DFT results

CoNiGe2 [Pmc2_1], (100) in-plane biaxial strain of +1% / r2SCAN / average volume per atom 13.2 Å³ per atom
EuGeN2 [P3m1], (0001) in-plane biaxial strain of -2% / PBEsol / cell parameter a 3.403 Å / lattice constant c 6.003 Å / density ρ 6.965 g/cc / ⟨d_NN⟩ 1.978 Å / minimum distance from Eu to its nearest neighbors 2.250 Å / maximum distance from Eu to its first-shell neighbors 2.512 Å
Co2AgCu3 [Pm] / PBEsol / mean Co-site bond distance (CN = 12) 2.554 Å
Nb8CN7 [P-3m1] / WC / density of electronic states g(E) within roughly 0.4 eV on either side of the Fermi level 0.273 states/eV per atom
Au7Pd3Sn2Bi3 [P3m1] / PET-OMAD-S (machine-learned potential) / enthalpy of formation -0.08 eV per atom
AlB2P2Sb [P3m1], P = 2.5 GPa / PBE / wavenumber of the lowest-lying optical phonon at the Brillouin zone centre (negative if imaginary) 94.33 cm-1
ThRh2 [Fd-3m] / PBEsol / enthalpy of formation -0.75 eV per atom
Mn2Co2N [Cmmm] / PET-OMat-S (machine-learned potential) / bulk modulus 164 GPa
AlBNSb [P-6m2], at the lattice parameters of AlBNAs / PET-MAD-S 1.6+D3(BJ) (machine-learned potential) (remark: doubtful: it relaxed to a cell whose proportions differ from the given one's by over 8%) / wavenumber of the lowest-lying optical phonon at the Brillouin zone centre (negative if imaginary) -381.9 cm-1
MnFe2Pt2Ni7 [Pmmm], at the lattice parameters of MnFe2Co2Ni7 / PBE / ⟨d_NN⟩ 2.467 Å / mean Pt-site bond distance (CN = 12) 2.536 Å
CdZn5STe5 [P3m1] / SevenNet-l3i5 (machine-learned potential) / c44 15.22 GPa
beta-Sn3N4 [P63/m], -0.75% uniaxial strain along [0001] / PBE / average volume per atom 17.1 Å³ per atom
Mg3PdAu8 [P-4m2] / revPBE / calculated band gap 0.00 eV
Sc2FeBiO6 [R3] / PBE / hole effective mass (harmonic mean over directions) 2.642 m_0 / maximum local spin moment 4.017 μB
YAg2 [I4/mmm] / PBEsol / enthalpy of formation -0.36 eV per atom; vs experiment: formation enthalpy -79.8 kJ/mol (high-temperature direct synthesis calorimetry)
W4MoN5 [Cm], at 12 GPa / r2SCAN / maximum distance from W to its first-shell neighbors 2.187 Å / change in cell volume -2.903 %
Fe2ZrSi2 [I4/mmm], (001) in-plane biaxial strain of +2.4% / PBEsol / density of electronic states g(E) within roughly 0.2 eV on either side of the Fermi level 0.623 states/eV per atom / energy difference ΔE with respect to the unstrained lattice 11.65 meV atom⁻¹ / avg. in-plane stress (+ = tension) 6.126 GPa
Li4TlCrO4 [Fmm2] / PBE+U / cell parameter a 5.210 Å / unit cell dimension b 9.530 Å / lattice constant c 9.987 Å
LiAsF6 [R-3], -1% uniaxial strain along [11-20] / LDA / energy difference ΔE with respect to the unstrained lattice 0.190 meV atom⁻¹ / tension-positive uniaxial stress -0.577 GPa
MoSeTe [P-6m2], -2.25% biaxial strain in the (0001) plane / GW (G₀W₀@PBE) / calculated lowest direct bandgap 1.117 eV
K2TiMoO6 [P4/mmm], at 5 GPa / PBE / average volume per atom 12.0 Å³ per atom
1T-TaS2 [P-3m1] / optB88-vdW / c13 16.44 GPa / c33 57.10 GPa / c44 18.74 GPa / Poisson's ratio (Hill) 0.221
MoReS3Se [P3m1] / PBE+D3(BJ) / cell parameter a 3.204 Å / lattice constant c 12.00 Å / density ρ 7.119 g/cc / ⟨d_NN⟩ 2.417 Å
NiAs-type MnTe / SCAN / calculated lowest direct bandgap 0.996 eV; vs experiment: smallest direct gap 1.3 eV (NiAs type, approximate)